Calculated properties

1. CoNi2Cu (P-6m2): PBE density of states within about 0.2 eV of the Fermi level 1.214 states/eV per atom, mean Fermi velocity 2.771 10⁵ m/s, spin polarisation near the Fermi level -71.09 %, largest spin moment on one atom 1.740 μB
2. KScCd2F8 (#8): optB88-vdW calculated band gap 3.6 eV
3. Zr2NO (#166), under 10 GPa pressure: revTPSS density of states within about 0.2 eV of the Fermi level 0.370 states/eV per atom, mean Fermi velocity 7.782 10⁵ m/s
4. CaZnTe2Se8 (#82), under 4 GPa pressure: PBEsol lattice constant a 6.099 Å, lattice constant c 15.34 Å, density 5.775 g/cm³, mean distance to the nearest neighbour 2.574 Å, mean distance from the Zn site to its 8 nearest neighbours 2.761 Å
5. NaScNb2O6 (#123): PW91 volume 13 Å³/atom
6. orthorhombic-I HfO2: PBEsol (remark: without LO-TO splitting) top optical phonon 791 cm-1; vs experimental value: HfO2 (P21/c): highest zone-centre phonon = 773 cm⁻¹ (Raman scattering)
7. W3Mo3Co7 (#160): MACE-MPA-0 (machine-learned potential) bulk modulus 245 GPa
8. Co3NiSiGe (#6): PBE volume 11 Å³/atom